Calculated properties

| Compound | Symmetry | Case | Theory | Result | experiment |
|---|---|---|---|---|---|
| TaNbVN3 | P3m1 | - | WC | volume 10.0 Å³ per atom | - |
| In3AlP3As | P3m1 | - | HSE06 | average electron effective mass 0.10 m_e | - |
| TiTa2Mo | F-43m | - | EAM (force field) | isotropic shear modulus μ (Hill approximation) 72.00 GPa; VRH Young's modulus 191.2 GPa; relative energy E_rel (reference: Immm structure) 12.01 meV atom⁻¹; Poisson's ratio ν_H in the Hill approximation 0.328; longitudinal sound velocity v_l (polycrystalline) 4.782 km s⁻¹; polycrystalline transverse sound velocity 2.422 km s⁻¹ | - |
| MgZr2Mo | P4/mmm | - | r²SCAN | a-axis length 3.440 Å; lattice constant c 6.967 Å; ρ_calc 6.097 g/cm^3; average nearest-neighbor distance 2.934 Å; d_min(Mo–first shell) 2.871 Å; maximum first-shell Mo–neighbour separation r_max 2.871 Å | - |
| Li2Ba2AsBi | Ama2 | - | GGA-PBEsol | hole effective mass (harmonic mean over directions) 0.177 m_e; E − E(P-6m2 ordering) -1.730 meV atom⁻¹ | - |
| C6H10Cl4N4Sn | P-1 | at 1 GPa | rVV10 | computed energy band gap 1.55 eV | - |
| C20H10N2 | P-1 | - | PBEsol+D3 | volume 9.4 Å³ per atom | volume 10.24 Å³/atom (100 K, diffraction) |
| Pt2VMo2Se10 | P-3m1 | - | HSE06 | electronic density of states near the Fermi level (within about 0.4 eV) 0.234 states/eV per atom; spin polarization around the Fermi energy 50.31 %; largest atomic spin magnetic moment 1.800 μ_B | - |
| LaCoPb2 | Cmcm | - | MS-PBEl | electronic density of states near the Fermi level (within about 0.2 eV) 0.626 states/eV per atom | - |
| silicon disulfide | P42/nmc | - | MACE-MPA-0+D3(BJ) (machine-learned potential) | bulk modulus 33 GPa | - |
| Na2SnI4 | Cmmm | - | HSE06 | computed energy band gap 3.01 eV | - |
| Nb4Cu3Rh | Pmmm | - | r²SCAN | ρ_calc 9.227 g/cm^3; average nearest-neighbor distance 2.748 Å; a-axis length 3.874 Å; length of lattice vector b 3.948 Å; lattice constant c 7.826 Å; Cu-site bond length averaged over the 12 nearest neighbours 2.764 Å | - |